First-principles data

According to HSE06 hybrid DFT, Ta2VO6 [P42/mnm] (+1% biaxial strain in the (001) plane) (remark: not the ground state) has an energy at which optical absorption first reaches 10 per micrometre of 1.670 eV, an optical reflectivity at a wavelength of 589 nm of 26.03 %, a real refractive index (589 nm) of 2.659, a k (589 nm) of 0.995, a real refractive index (193 nm) of 2.385 and a k (193 nm) of 1.171.

According to rVV10, BaGe3Te4 [Pm] has an energy at which optical absorption first reaches 10 per micrometre of 1.084 eV, an optical reflectivity at a wavelength of 589 nm of 50.95 %, a real refractive index (589 nm) of 4.360, a k (589 nm) of 2.613, a real refractive index (193 nm) of 1.119 and a k (193 nm) of 1.699.

At the M05 level, silicon disulfide (SiS2) [I4/mcm] shows an energy at which optical absorption first reaches 10 per micrometre of 6.067 eV, an optical reflectivity at a wavelength of 589 nm of 11.11 %, a real refractive index (589 nm) of 2.000, a k (589 nm) of 0.000, a real refractive index (193 nm) of 2.694 and a k (193 nm) of 0.323.

At the HSE06 hybrid DFT level, the calcium nickel manganese oxide Ca3NiMnO6 [R-3c] (remark: not the ground state) shows an energy at which optical absorption first reaches 10 per micrometre of 4.892 eV, an optical reflectivity at a wavelength of 589 nm of 12.15 %, a real refractive index (589 nm) of 2.070, a k (589 nm) of 0.000, a real refractive index (193 nm) of 2.123 and a k (193 nm) of 0.799.

At the r2SCAN meta-GGA level, the hafnium titanium iron phosphide HfTiFe3P2 [R3m] shows an energy at which optical absorption first reaches 10 per micrometre of 1.359 eV, an optical reflectivity at a wavelength of 589 nm of 55.34 %, a real refractive index (589 nm) of 5.063, a k (589 nm) of 2.929, a real refractive index (193 nm) of 1.943 and a k (193 nm) of 2.207.

According to mBEEF, In3Al2As3Sb2 [Imm2] has an energy at which optical absorption first reaches 10 per micrometre of 1.978 eV, an optical reflectivity at a wavelength of 589 nm of 36.86 %, a real refractive index (589 nm) of 3.978, a k (589 nm) of 0.648, a real refractive index (193 nm) of 1.110 and a k (193 nm) of 2.299.

At the r2SCAN meta-GGA level, Mg2SnSiAs4 [I-4] shows an energy at which optical absorption first reaches 10 per micrometre of 2.187 eV, an optical reflectivity at a wavelength of 589 nm of 36.01 %, a real refractive index (589 nm) of 3.973, a k (589 nm) of 0.320, a real refractive index (193 nm) of 1.513 and a k (193 nm) of 2.342.

According to DFT (PBEsol), Ba2GeS3 [C2/c] (on the lattice of Sr2GeS3) has an energy at which optical absorption first reaches 10 per micrometre of 2.117 eV, an optical reflectivity at a wavelength of 589 nm of 32.60 %, a real refractive index (589 nm) of 3.601, a k (589 nm) of 0.449, a real refractive index (193 nm) of 1.891 and a k (193 nm) of 1.480.

At the GW (G0W0 from PBE) level, Sc4Si3GeO14 [R-3m] shows an energy at which optical absorption first reaches 10 per micrometre of 6.971 eV, an optical reflectivity at a wavelength of 589 nm of 9.910 %, a real refractive index (589 nm) of 1.919, a k (589 nm) of 0.000, a real refractive index (193 nm) of 2.346 and a k (193 nm) of 0.045.

According to r2SCAN meta-GGA, AgAlS2 [R3m] has an energy at which optical absorption first reaches 10 per micrometre of 3.203 eV, an optical reflectivity at a wavelength of 589 nm of 23.21 %, a real refractive index (589 nm) of 2.860, a k (589 nm) of 0.002, a real refractive index (193 nm) of 2.817 and a k (193 nm) of 1.854. In the lab, AgAlS2 (chalcopyrite, I-42d) shows a refractive index of 2.3.

According to SCAN+rVV10, gallium vanadate (GaVO4) [P2/c] has an energy at which optical absorption first reaches 10 per micrometre of 2.414 eV, an optical reflectivity at a wavelength of 589 nm of 28.52 %, a real refractive index (589 nm) of 3.287, a k (589 nm) of 0.122, a real refractive index (193 nm) of 2.121 and a k (193 nm) of 1.244.

At the HSE06 hybrid DFT level, cubic spinel germanium nitride shows an energy at which optical absorption first reaches 10 per micrometre of 5.272 eV, an optical reflectivity at a wavelength of 589 nm of 16.46 %, a real refractive index (589 nm) of 2.366, a k (589 nm) of 0.000, a real refractive index (193 nm) of 3.006 and a k (193 nm) of 0.521. When it is measured, the refractive index is 2.4 (Brillouin scattering combined with laser ultrasonics).

At the M05 level, ScGeIO6 [P312] (in the ScPbIO6 lattice) shows an energy at which optical absorption first reaches 10 per micrometre of 4.963 eV, an optical reflectivity at a wavelength of 589 nm of 10.91 %, a real refractive index (589 nm) of 1.986, a k (589 nm) of 0.000, a real refractive index (193 nm) of 2.505 and a k (193 nm) of 0.681.

According to SCAN, columbite-type tin dioxide has an energy at which optical absorption first reaches 10 per micrometre of 4.068 eV, an optical reflectivity at a wavelength of 589 nm of 13.13 %, a real refractive index (589 nm) of 2.136, a k (589 nm) of 0.030, a real refractive index (193 nm) of 2.278 and a k (193 nm) of 0.607. As measured, SnO2 (rutile, P42/mnm) has a refractive index of 2 (approximate).

According to HSE06 hybrid DFT, LaHfSbO6 [P312] (ε_biax = +1% in the (11-20) plane, all other strains zero) has an energy at which optical absorption first reaches 10 per micrometre of 5.998 eV, an optical reflectivity at a wavelength of 589 nm of 9.082 %, a real refractive index (589 nm) of 1.863, a k (589 nm) of 0.000, a real refractive index (193 nm) of 2.381 and a k (193 nm) of 0.323.

At the DD-RSH-CAM level, 4H-tin disulfide (at a pressure of 6 GPa) shows an energy at which optical absorption first reaches 10 per micrometre of 3.079 eV, an optical reflectivity at a wavelength of 589 nm of 25.35 %, a real refractive index (589 nm) of 3.028, a k (589 nm) of 0.000, a real refractive index (193 nm) of 3.168 and a k (193 nm) of 1.947. Experiment gives SnS2 (CdI2 type, P-3m1) at ambient pressure a refractive index of 2.72 (single crystal, at 2100 nm, in the basal plane, 300 K, reflectivity).

According to r2SCAN meta-GGA, Cs3H2F [Immm] has an energy at which optical absorption first reaches 10 per micrometre of 3.913 eV, an optical reflectivity at a wavelength of 589 nm of 7.174 %, a real refractive index (589 nm) of 1.732, a k (589 nm) of 0.000, a real refractive index (193 nm) of 1.622 and a k (193 nm) of 0.454.

At the r²SCANh level, Sn2MgO3 [Pmn21] (+2% biaxial strain in the (001) plane) shows an energy at which optical absorption first reaches 10 per micrometre of 2.594 eV, an optical reflectivity at a wavelength of 589 nm of 18.59 %, a k (589 nm) of 0.000, a real refractive index (193 nm) of 1.641 and a k (193 nm) of 0.904.

According to MS2, ZnSiP2 [Pna21] (+1.5% uniaxial strain along [100]) has an energy at which optical absorption first reaches 10 per micrometre of 2.971 eV, an optical reflectivity at a wavelength of 589 nm of 29.84 %, a real refractive index (589 nm) of 3.408, a k (589 nm) of 0.001, a real refractive index (193 nm) of 1.727 and a k (193 nm) of 2.679. As measured, unstrained ZnSiP2 (I-42d) has a refractive index of 3.31 (at 600 nm, in the basal plane, 300 K).

At the evGW0@PBEsol level, gallium dibromide (GaBr2) [C2/m] (at a pressure of 6 GPa) shows an energy at which optical absorption first reaches 10 per micrometre of 4.764 eV, an optical reflectivity at a wavelength of 589 nm of 13.24 %, a real refractive index (589 nm) of 2.144, a k (589 nm) of 0.000, a real refractive index (193 nm) of 2.510 and a k (193 nm) of 1.016.

According to B3LYP, ordered chalcopyrite zinc tin phosphide (ε_biax = +2% in the (001) plane, all other strains zero) has an energy at which optical absorption first reaches 10 per micrometre of 2.632 eV, an optical reflectivity at a wavelength of 589 nm of 31.36 %, a real refractive index (589 nm) of 3.537, a k (589 nm) of 0.163, a real refractive index (193 nm) of 1.826 and a k (193 nm) of 2.806.

At the HSE06 hybrid DFT level, BaHfN2O8 [P-3m1] shows an energy at which optical absorption first reaches 10 per micrometre of 6.320 eV, an optical reflectivity at a wavelength of 589 nm of 7.449 %, a real refractive index (589 nm) of 1.751, a k (589 nm) of 0.000, a real refractive index (193 nm) of 2.180 and a k (193 nm) of 0.196.

According to r2SCAN meta-GGA, the beryllium calcium oxide BeCaO2 [I-42d] has an energy at which optical absorption first reaches 10 per micrometre of 6.237 eV, an optical reflectivity at a wavelength of 589 nm of 9.195 %, a real refractive index (589 nm) of 1.870, a k (589 nm) of 0.000, a real refractive index (193 nm) of 2.596 and a k (193 nm) of 0.330.

At the HSE06 hybrid DFT level, LaTaN2O [P3221] shows an energy at which optical absorption first reaches 10 per micrometre of 2.804 eV, an optical reflectivity at a wavelength of 589 nm of 24.10 %, a real refractive index (589 nm) of 2.929, a k (589 nm) of 0.000, a real refractive index (193 nm) of 2.411 and a k (193 nm) of 1.563.

At the r²SCAN0 level, FrK2AgAu2Sb2 [C2/m] shows an energy at which optical absorption first reaches 10 per micrometre of 2.820 eV, an optical reflectivity at a wavelength of 589 nm of 26.10 %, a real refractive index (589 nm) of 3.089, a k (589 nm) of 0.004, a real refractive index (193 nm) of 1.236 and a k (193 nm) of 1.541.

According to HSE06 hybrid DFT, InSO3H [P-1] (in the InSeO3H lattice) has an energy at which optical absorption first reaches 10 per micrometre of 4.549 eV, an optical reflectivity at a wavelength of 589 nm of 10.24 %, a real refractive index (589 nm) of 1.941, a k (589 nm) of 0.000, a real refractive index (193 nm) of 2.236 and a k (193 nm) of 0.553.

At the r2SCAN meta-GGA level, lead orthogermanate (Pb2GeO4) [I4/mmm] shows an energy at which optical absorption first reaches 10 per micrometre of 3.346 eV, an optical reflectivity at a wavelength of 589 nm of 21.04 %, a real refractive index (589 nm) of 2.695, a k (589 nm) of 0.000, a real refractive index (193 nm) of 2.661 and a k (193 nm) of 1.640.

At the v2-sregTM level, In3AsS3 [Cm] shows an energy at which optical absorption first reaches 10 per micrometre of 2.464 eV, an optical reflectivity at a wavelength of 589 nm of 24.67 %, a real refractive index (589 nm) of 2.942, a k (589 nm) of 0.288, a real refractive index (193 nm) of 1.616 and a k (193 nm) of 1.885.

At the HSE06 hybrid DFT level, H2Ca2O3 [P-3m1] (+1.6% uniaxial strain along [11-20], other dimensions held) shows an energy at which optical absorption first reaches 10 per micrometre of 6.665 eV, an optical reflectivity at a wavelength of 589 nm of 6.197 %, a real refractive index (589 nm) of 1.663, a k (589 nm) of 0.000, a real refractive index (193 nm) of 2.012 and a k (193 nm) of 0.102.

According to DFT (PBEsol), NaBrF2 [R-3m] (-3.6% equibiaxial strain in (0001)) has an energy at which optical absorption first reaches 10 per micrometre of 4.965 eV, an optical reflectivity at a wavelength of 589 nm of 7.676 %, a real refractive index (589 nm) of 1.766 and a k (589 nm) of 0.003.

At the M06-HF level, Cd3HgSSe3 [Pm] shows an energy at which optical absorption first reaches 10 per micrometre of 6.320 eV, an optical reflectivity at a wavelength of 589 nm of 10.84 %, a real refractive index (589 nm) of 1.982, a k (589 nm) of 0.000, a real refractive index (193 nm) of 2.621 and a k (193 nm) of 0.242.

At the r²SCAN+rVV10 level, the iridium tin telluride IrSnTe [P21/c] shows an energy at which optical absorption first reaches 10 per micrometre of 1.312 eV, an optical reflectivity at a wavelength of 589 nm of 45.78 %, a real refractive index (589 nm) of 4.652, a k (589 nm) of 1.541, a real refractive index (193 nm) of 1.425 and a k (193 nm) of 2.483.